Calculated properties

copper indium telluride (CuInTe2) [I-42d, #122]; vdW-DF-cx; isotropic modulus of rigidity 19.1 GPa; aggregate Young's modulus 50.6 GPa; Poisson coefficient ν in the isotropic approximation 0.327; elastic constant C11 64.5 GPa; elastic constant C12 41.7 GPa; elastic constant C13 40.8 GPa [experiment: Young's modulus 64 GPa (chalcopyrite, ultrasound), Poisson's ratio 0.313]
CsCl-type thallium bromide; MS2; elastic constant C33 41.9 GPa; elastic constant C44 9.3 GPa; elastic constant C66 9.3 GPa [experiment: C44 7.56 GPa (cubic, single crystal, 293 K)]
cubic Laves phase GdFe2; MACE-MPA-0 (a learned potential that was trained on PBE), at its own relaxed structure and not DFT's; E_f 0.0 eV per atom [experiment: formation enthalpy -35 kJ/mol (at 298 K, by solution calorimetry)]
Zn3P2S8 [P-4n2]; PBEsol; unit cell dimension a 7.720 angstrom; unit-cell parameter c 9.049 angstrom [experiment: a = 7.823, c = 9.053 Å (diffraction)]
cryolite-type potassium hexafluoroyttrate [P2_1/c, #14]; optB86b-vdW; E_f -3.5 eV per atom
chalcopyrite cadmium germanium arsenide [I-42d, #122]; r2SCAN0; E_f -0.2 eV per atom [experiment: formation enthalpy -64.8 kJ/mol]
antifluorite potassium oxide; PBE; unit cell dimension a 6.468 angstrom [experiment: a = 6.449 Å (antifluorite)]
scheelite-type SrMoO4 [I41/a], on the r2SCAN structure; G0W0@HSE06; computed smallest direct gap 6.58 eV
alpha-lanthanum sulfide; rVV10; E_f -2.3 eV per atom [experiment: formation enthalpy -1184.1 kJ/mol (rhomb, 298 K)]
thorium monosilicide (ThSi) [Pnma, #62]; revTPSS; E_f -0.8 eV per atom [experiment: formation enthalpy -126 kJ/mol (298 K)]
Er3Al5O12 garnet; vdW-DF-cx; longitudinal acoustic velocity (vL) 7.18 km/s; transverse sound velocity vt 4.12 km/s; ΘD 619 K [experiment: Debye temperature 630 K]
gadolinium cuprate (Gd2CuO4) [I4/mmm, #139]; PBE; unit cell dimension a 3.908 angstrom; unit-cell parameter c 11.979 angstrom [experiment: a = 3.892, c = 11.878 Å (diffraction)]
Cs2Hg3I8 [Cm, #8], on the r2SCAN+rVV10 structure; G0W0@HSE06; computed E_gap 3.5 eV
SrCu2O2 [I4_1/amd, #141]; r2SCAN; V/N 15 Å³ per atom
hambergite (Be2(BO3)(OH)); PBE; V/N 9 Å³ per atom [experiment: volume 8.25 Å³/atom (diffraction)]
spinel manganese thiochromite [Fd-3m, #227]; RPBE; E_f -0.7 eV per atom
fcc calcium [Fm-3m, #225]; PBE; V/N 42 Å³ per atom [experiment: volume 43.93 Å³/atom (298 K, diffraction)]
CaZn2N2 [P-3m1, #164], on the r2SCAN structure; G0W0@r2SCAN; computed E_gap 1.9 eV [experiment: band gap 1.98 eV (trigonal, isostructural to CaMg2N2, ceramic, 10 K, photoluminescence)]
MgFe2O4 [Imma]; HSE06; computed smallest direct gap 3.14 eV
Th3P4-type Nd3Te4; PBE+D3 (remark: 4f moments left out); net magnetization 0.0 Bohr magnetons per atom
hexagonal YAlO3 [P63/mmc]; LAK; computed smallest direct gap 4.84 eV
nine-layer rhombohedral barium ruthenate; PBE0; E_f -1.9 eV per atom
indium nitride (InN), on the r2SCAN structure; HSE06 (remark: on the structure from r²SCAN); high-frequency dielectric constant 7.31 [experiment: electronic permittivity 8.4 (direction not distinguished)]
Ba2BiInSe5 [Cmc2_1, #36]; LDA; unit cell dimension a 4.262 angstrom; b-axis lattice constant 18.722 angstrom; unit-cell parameter c 12.895 angstrom [experiment: a = 4.328, b = 19.117, c = 13.181 Å (293 K, diffraction, on the paper's own axes)]